Simulation summary

revTPSS gives spinel zinc manganite a formation enthalpy of -1.64 eV per atom. As measured, it has a formation enthalpy of -1337 kJ/mol (hetaerolite, 298.15 K).

hybrid DFT (HSE06) predicts that L10 PtHg has an atomic volume of 17.5 Å3/atom. Measurements on PtHg (P4/mmm) find a volume of 16.88 Å³/atom (diffraction).

DFT (LDA) gives CsCl-type TmAu (Pm-3m) a length of lattice vector a of 3.455 angstrom. When it is measured, a = 3.52 Å (diffraction).

r2SCAN+rVV10 gives C15 TaV2 (Fd-3m) a length of lattice vector a of 7.081 angstrom. Experiment gives it a = 7.16 Å (MgCu2 type, neutron diffraction).

CAM-B3LYP gives orthorhombic lanthanum indate (Pnma) (with r2SCAN cell and atomic positions) a computed Eg^dir of 7.33 eV.

vdW-DF2 predicts that rock-salt SrTe (Fm-3m) has a second-order elastic constant C33 of 71.6 GPa, a second-order elastic constant C44 of 15.3 GPa and a second-order elastic constant C66 of 15.3 GPa.

LAK gives DyVO4 (I41/amd) an isotropic shear modulus of 52.7 GPa, an E_iso of 141 GPa, an isotropic transverse contraction ratio of 0.335, a second-order elastic constant C11 of 251 GPa, a second-order elastic constant C12 of 55.0 GPa and a second-order elastic constant C13 of 92.3 GPa. When it is measured, the C11 is 242 GPa (tetragonal I4_1/amd, 298 K, Brillouin scattering) and the C12 is 50 GPa (tetragonal I4_1/amd, 298 K, Brillouin scattering).

HSEsol predicts that HoMnO3 (P63cm) has a bulk modulus B0 of 185 GPa.

r2SCAN with independent particles and HSE06's gap, at long wavelengths gives zinc-blende copper(I) chloride (with r2SCAN cell and atomic positions) a refraction index of 2.00 and a linear birefringence of 0.000. In experiments on CuCl (F-43m), the refractive index is 1.933 (single crystal, at 671 nm, 298 K).

BLYP predicts that alpha-sodium iridate (remark: in its own antiferromagnetic order) has a net magnetic moment μ of 0.00 μ_B/atom.

HSEsol gives orthorhombic praseodymium scandate an optical dielectric constant of 4.31.

optB86b-vdW predicts that tetragonal BaTiO3 (P4mm) has a length of lattice vector a of 3.977 angstrom and a length of lattice vector c of 4.073 angstrom. In the lab, it shows a = 3.989, c = 4.029 Å (tetragonal perovskite type).

B3LYP gives La2MgTiO6 (P21/c) (on the r2SCAN structure) a computed Eg^dir of 5.21 eV.

LAK gives alpha-phosphorus sesquisulfide an atomic volume of 26.5 Å3/atom. Measurements on it find a volume of 24.29 Å³/atom (diffraction).

optB86b-vdW predicts that rock-salt scandium nitride has a length of lattice vector a of 4.487 angstrom. Measurements on it find a = 4.502 Å (rocksalt).

HSEsol gives ilmenite NiTiO3 (R-3) (remark: without LO-TO splitting) a highest Γ-point phonon frequency of 735 cm-1. When it is measured, the highest zone-centre phonon is 705 cm⁻¹ (powder, Raman spectroscopy).